Simulation summary

SrLaFeRuO6 in Pc | r2SCAN+U shifted to the HSE06 gap | refractive index at 589 nm at 22° to the c axis: 0.76 | principal refractive index at 589 nm (13° from a): 2.35 | index of refraction for b-polarized light (589 nm): 3.14
ZnZr₃N in Pm-3m, #221 | r2SCAN | formation enthalpy: -0.90 eV/atom
NiSrF₆ in R-3m, #166 | r2SCAN+U | m_h* (ab plane): 2.5 m0 | hole effective mass along [001]: 11 m0
V3NiRh4 in Pmma | r2SCAN | V 3d electron count per atom (filled states): 3.8 | vanadium 3d band centre (filled states only, Fermi level at zero): -2.10 eV | Ni 3d electron count per atom (filled states): 8.8 | nickel 3d band centre (filled states only, Fermi level at zero): -1.93 eV | Rh 4d electron count per atom (filled states): 8.3 | rhodium 4d band centre (filled states only, Fermi level at zero): -3.21 eV
CrGaPdO₆ in P4₂nm, #102 | r2SCAN | modulus of rigidity: 101 GPa | Young's modulus (Y): 265 GPa | ν: 0.31 | density ρ: 6.03 g/cm³ | K: 230 GPa | universal anisotropy: 2.5
InZn₂RuBa in P4/mmm, #123 | r2SCAN | interband ε_2 at 3 eV: 8.1 | interband ε_2 at 5 eV: 7.7
MoHoSr₂O₆ in P2₁/c, #14 | r2SCAN+U (remark: 4f levels left out; 4f moments left out) | first-order pressure coefficient of the electronic gap: -4.0 meV/GPa | calculated derivative of the band gap with respect to ln V: 0.60 eV | calculated volume deformation potential of the minimum direct band gap: 0.30 eV | volume dependence of the magnetic moment, ∂ln m/∂ln V: 0.40 | K: 150 GPa
BaCo8P4 in I4/m | r2SCAN | Ba 5p electron count per atom (filled states): 6.0 | barium 5p band centre (filled states only, Fermi level at zero): -13.35 eV | Co 3d electron count per atom (filled states): 7.9 | cobalt 3d band centre (filled states only, Fermi level at zero): -2.11 eV | P 3p electron count per atom (filled states): 3.9 | phosphorus 3p band centre (filled states only, Fermi level at zero): -4.96 eV
Mn₂NiS₄ in C2/m, #12 | r2SCAN | formation enthalpy: -0.77 eV/atom
ZnCdSe₂ in P-4m2, #115 | HSE06 | calculated energy band gap: 1.84 eV [measured: ZnCdSe2 (alloy, F-43m): band gap 2.1 eV (experimental value quoted from Adachi's 2009 compilation)]
Ni₂Y₃Ge₄ in C2/m, #12 | r2SCAN | interband ε_2 at 0.5 eV: 50 | interband ε_2 at 0.75 eV: 44 | interband ε_2 at 1 eV: 26 | interband ε_2 at 1.25 eV: 23 | interband ε_2 at 1.5 eV: 19 | interband ε_2 at 2 eV: 12
C₁₂H₁₂EuNaO₁₂ in C222₁, #20 | r2SCAN+rVV10 shifted to the HSE06 gap | index of refraction for a-polarized light (589 nm): 1.69 | index of refraction for b-polarized light (589 nm): 1.79 | c-axis refractive index at 589 nm: 1.58